First-principles data

Q: What does r2SCAN+U give for orthorhombic Nd2Cr3O12 (No. 32)?
A: The atomic volume is 16.2 Å³/atom.

Task: estimate the r²SCAN result for MgZn7Se8 (F-43m).
Answer: atomic volume 23.2 Å³/atom

Q: What does r2SCAN+rVV10 give for trigonal Cu2MgTe2 (No. 164)?
A: The atomic volume is 21.5 Å³/atom.

Q: What does r2SCAN+rVV10 give for rhombohedral PbGe3Te4 (No. 160)?
A: The atomic volume is 30.2 Å³/atom.

Q: What does r²SCAN give for monoclinic AgNbO3 (No. 12)?
A: The atomic volume is 14.2 Å³/atom.
In the lab, AgNbO3 (Pbcm) shows a volume of 12.15 Å³/atom (292 K, diffraction).

Task: estimate the r2SCAN+rVV10 result for orthorhombic InVO4.
Answer: atomic volume 13.3 Å³/atom
As measured, it has a volume of 13.53 Å³/atom (diffraction).

Task: estimate the r2SCAN+U result for monoclinic MoO3 (No. 13).
Answer: atomic volume 13.5 Å³/atom
Measurements on MoO3 (Pnma) find a volume of 12.69 Å³/atom (diffraction).

Task: estimate the r2SCAN+rVV10 result for rhombohedral InGe3SbTe5 (No. 160).
Answer: atomic volume 28.6 Å³/atom

Task: estimate the HSE06+D3 result for orthorhombic InSbTe3 (No. 62).
Answer: atomic volume 31.0 Å³/atom

Q: What does r2SCAN+D4 give for trigonal HgSe (No. 164)?
A: The atomic volume is 28.9 Å³/atom.
Experiment gives HgSe (F-43m) a volume of 28.15 Å³/atom (diffraction).

Q: What does r²SCAN give for IrAl4 (C2/m)?
A: The atomic volume is 15.9 Å³/atom.

Q: What does r²SCAN give for tetragonal Cd2TeS (No. 115)?
A: The atomic volume is 29.9 Å³/atom.

Q: What does r²SCAN give for monoclinic Nd2NiPdO5 (No. 10)?
A: The atomic volume is 13.0 Å³/atom.

Task: estimate the r2SCAN+rVV10 result for Li5Sr3Si4 (P-6).
Answer: atomic volume 23.8 Å³/atom

Q: What does HSE give for orthorhombic Si5C2N4 (No. 36)?
A: The atomic volume is 10.5 Å³/atom.

Task: estimate the r2SCAN+rVV10 result for tetragonal GeS2 (No. 137).
Answer: atomic volume 22.2 Å³/atom
As measured, GeS2 (I-42d) has a volume of 22.88 Å³/atom (diffraction).

Task: estimate the r²SCAN result for trigonal GaB4N5 (No. 143).
Answer: atomic volume 6.9 Å³/atom

Q: What does HSEsol give for Pb4Hf3TiO12 (Pm)?
A: The atomic volume is 13.6 Å³/atom.

Task: estimate the r²SCAN result for CaZnPt2O6 (Cmmm).
Answer: atomic volume 11.8 Å³/atom

Task: estimate the r2SCAN+rVV10 result for 1T-ZrSe2 (No. 164).
Answer: atomic volume 25.6 Å³/atom

Task: estimate the r²SCAN result for TlCuCdSiS4 (P31).
Answer: atomic volume 22.3 Å³/atom

Q: What does r2SCAN+rVV10 give for monoclinic Cs2AgNbTe4 (No. 5)?
A: The atomic volume is 40.1 Å³/atom.

Task: estimate the HSE result for chalcopyrite BeCN2 (treated as non-magnetic).
Answer: atomic volume 6.0 Å³/atom

Task: estimate the r²SCAN result for YBeSiN3 (Cc).
Answer: atomic volume 11.4 Å³/atom